DFT results

| Crystal | Symmetry | Case | lab value | Functional | Remark | Result |
|---|---|---|---|---|---|---|
| ordered Hg2Sn0.5Ge0.5Se4 | C2 | neutral Hg antisite on the Se site (site 2 of 4), 28 atoms per supercell, pure elements as reference | - | PET-OMat-S (machine-learned potential) | - | formation energy 1.06 eV |
| MnBaGe | P4/nmm | - | volume 26.93 Å³/atom (diffraction) | SevenNet-l3i5 (machine-learned potential) | doubtful: it relaxed to a cell whose proportions differ from the given one's by over 8% | atomic volume 29.8 A^3/atom |
| AlNiZr | P-62m | (10-10) face, slab thickness = 17.9 Å | - | DFT (PBE) | - | N(E) within ~0.2 eV of EF 0.656 states/eV per atom |
| WNbSe4 | P-6m2 | neutral Cu interstitial, 24-atom simulation cell, -2.4% equibiaxial strain parallel to (0001) | - | DFT (PBE) | doubtful | N(E) within ~0.4 eV of EF 0.317 states/eV per atom |
| BiSbTe3 | C2/m | sheet, 1 layer | - | PBE+D3(BJ) | - | cleavage energy Ecl 0.45 J m⁻² |
| Ni2ScLuSb2 | R3m | - | - | DFT (PBEsol) | - | calculated Eg^dir 1.088 eV |
| hafnium dioxide | Pbca | (001) face, slab thickness = 10.1 Å | - | DFT (PBEsol) | - | mean distance to the closest neighbouring atom 2.046 angstrom; distance between the top and bottom atomic planes of the slab 9.318 angstrom; shortest interatomic contact 1.965 angstrom |
| Hf3Sb | P63/mmc | (0001) surface, 7.7 Å film | - | DFT (PBE) | - | mean distance to the closest neighbouring atom 3.058 angstrom; distance between the top and bottom atomic planes of the slab 5.553 angstrom; shortest interatomic contact 3.039 angstrom |
| YMn6Sn4Ge2 | P6/mmm | - | - | MACE-MPA-0 (machine-learned potential) | - | ΔEf -0.26 eV atom⁻¹ |
| MoN | P63/mmc | - | - | DFT-LDA | - | N(E) within ~0.2 eV of EF 0.372 states/eV per atom |
| Y4HfZrO10 | Amm2 | - | - | DFT (PBE) | - | calculated electronic band gap 4.33 eV |
| Al3Cu4 | R-3m | Ge-on-Al substitution (next to 9 Al and 3 Cu), x_Ge = 16.7% | - | DFT-LDA | - | N(E) within ~0.4 eV of EF 0.319 states/eV per atom |
| M'-type yttrium orthotantalate | - | (010) face, slab thickness = 16.3 Å | - | PW91 | - | surface energy per unit area 0.68 J m⁻² |
| ordered MoSe1.75S0.25 | R3m | - | - | r2SCAN+D3(BJ) | - | ΔEf -0.79 eV atom⁻¹ |
| AuGe2 | - | (311) film, about 8 Å thick, with Sn for the outermost Ge | - | DFT (PBEsol) | - | N(E) within ~0.2 eV of EF 0.372 states/eV per atom |
| Al3As2Sb | I-4m2 | (100) surface, 4.2 Å film | - | HSE06 hybrid DFT | - | calculated Eg^dir 2.235 eV |
| GaInNSb | R3m | (11-20) face, slab thickness = 7.8 Å | - | DFT (PBEsol) | - | ionization potential 4.47 eV |
| TiAu2 | I4/mmm | V substituting for Ti, 1 in 9 | - | DFT (PBEsol) | - | substitutional energy 1.38 eV |
| palladium | - | neutral N interstitial, 27 atoms per supercell, pure elements as reference | - | revPBE | doubtful: it includes the strain energy of another functional's geometry | formation energy 2.39 eV |
| Ni4BiAs3P4 | P1 | - | - | DFT (PBEsol) | - | crystallographic density Dx 7.251 g/cc; mean distance to the closest neighbouring atom 2.289 angstrom; a-axis length 5.658 angstrom; length of lattice vector b 5.662 angstrom; unit-cell parameter c 5.670 angstrom; average distance from As to its 4 nearest neighbors 2.409 angstrom |
| titanium orthosilicate | Imm2 | (110) face, slab thickness = 4.9 Å | - | DFT (PBEsol) | - | electron affinity (EA) 5.59 eV |
| TiPBr | - | neutral Br vacancy in a sheet, 36 atoms per supercell | - | HSE06 hybrid DFT | doubtful: the step to a band edge, which was taken from another method's bands, may not hold here | calculated largest energy gap near the Fermi level 1.021 eV; calculated energy of the lowest unoccupied state relative to the highest occupied state 0.862 eV |
| CsCl-type ruthenium monosilicide | Pm-3m | neutral H interstitial, 32 atoms per supercell | - | DFT (PBE) | - | maximum change in position of a host atom 0.162 angstrom |
| C | - | Si substituting for C in a sheet, 3.12% Si | - | HSE06 hybrid DFT | - | calculated largest energy gap near the Fermi level 0.221 eV; calculated energy of the lowest unoccupied state relative to the highest occupied state 0.221 eV |
| rock-salt SnTe | Fm-3m | (001) surface, 18.9 Å film | - | WC | doubtful: it includes the strain energy of another functional's geometry | surface energy per unit area 0.25 J m⁻² |
| Al4CuRh | I422 | (100) face, slab thickness = 9.0 Å | - | PET-OMAD-S (machine-learned potential) | - | surface energy per unit area 1.67 J m⁻² |
| tantalum mononitride | P63/mmc | (10-10) face, slab thickness = 7.7 Å | - | DFT (PBEsol) | - | mean distance to the closest neighbouring atom 2.138 angstrom; distance between the top and bottom atomic planes of the slab 6.370 angstrom; shortest interatomic contact 2.113 angstrom |
| Nb2CN | R-3m | (11-20) surface, 7.8 Å film | - | DFT (PBEsol) | - | N(E) within ~0.2 eV of EF 0.394 states/eV per atom |
| Al2InP2As | P3m1 | (11-20) face, slab thickness = 8.0 Å | - | DFT-LDA | doubtful: it includes the strain energy of another functional's geometry | surface energy per unit area 0.90 J m⁻² |
| ordered Zr0.5Ti0.5SeS | P3m1 | P-on-S substitution (site 3 of 4), 1 of 12 replaced | - | PBE+D3(BJ) | - | substitutional energy 2.44 eV |
| Al3Sb2As | I-4m2 | - | - | HSE06 hybrid DFT | - | calculated electronic band gap 1.58 eV |
| rock-salt PbSe | Fm-3m | (001) surface, 15.3 Å film | - | HSE06@PBE | - | ionization potential 4.63 eV |